DFT results

Q: What does PBE give for ordered Hg$_{0.5}$Mg$_{0.5}$S (space group Cm)?
A: The hole mass (harmonic mean over directions) is 0.470 m_e.

Task: estimate the PBE result for Ba$_{2}$ZrPbO$_{6}$ (space group P4/mmm) ((001) in-plane biaxial strain of -3%) (remark: doubtful).
Answer: hole mass (harmonic mean over directions) 0.827 m_e and energy relative to the unstrained cell 27.38 meV/atom

Q: What does LAK give for cubic perovskite calcium titanium trioxide (pressurized to 6 GPa) (remark: doubtful)?
A: The hole mass (harmonic mean over directions) is 1.154 m_e.

Q: What does PBE give for trigonal Al2LuYO6 (space group P-3m1, no. 164)?
A: The hole mass (harmonic mean over directions) is 1.252 m_e, the shear modulus (Hill average) is 86.58 GPa, the Young's modulus (Hill average) is 223.1 GPa, the elastic constant C11 is 256.2 GPa and the elastic constant C12 is 114.6 GPa.

Q: What does r²SCAN give for WZ indium monophosphide (+4.5% [0001] uniaxial strain, lateral dimensions fixed)?
A: The hole mass (harmonic mean over directions) is 0.155 m_e, the energy relative to the unstrained cell is 20.85 meV/atom and the uniaxial stress, positive in tension is 5.543 GPa.
When InP (P63mc) is measured, the hole mass is 0.25 m_e (nanostructure, in the basal plane, magneto-photoluminescence up to 29 T).

Task: estimate the r²SCAN+rVV10 result for InAl$_{2}$N$_{3}$ (space group Cmc2$_{1}$).
Answer: hole mass (harmonic mean over directions) 0.759 m_e

Q: What does RPBE give for InSc$_{3}$O$_{6}$ (space group Cm)?
A: The hole mass (harmonic mean over directions) is 3.073 m_e.

Task: estimate the PBE+D4 result for Rb$_{2}$CaH$_{2}$Cl$_{2}$ (space group P4/mmm) (remark: doubtful).
Answer: hole mass (harmonic mean over directions) 2.215 m_e

Q: What does PBEsol+D3(BJ) give for w-boron nitride ([0001] axis strained uniaxially by +3%)?
A: The hole mass (harmonic mean over directions) is 0.684 m_e, the energy relative to the unstrained cell is 15.89 meV/atom and the uniaxial stress, positive in tension is 28.86 GPa.

Q: What does TPSS give for Al$_{5}$BN$_{6}$ (space group R3) ((0001) in-plane biaxial strain of +1%)?
A: The hole mass (harmonic mean over directions) is 0.677 m_e.

Task: estimate the rVV10 result for TlPbI3 (space group Pm-3m) (at 6 GPa).
Answer: hole mass (harmonic mean over directions) 0.039 m_e

Q: What does PBEsol give for In2GaAlN4 (space group P3m1) (+1.6% biaxial strain in the (0001) plane, other dimensions held)?
A: The hole mass (harmonic mean over directions) is 0.245 m_e, the energy relative to the unstrained cell is 7.087 meV/atom and the mean in-plane stress, positive in tension is 5.428 GPa.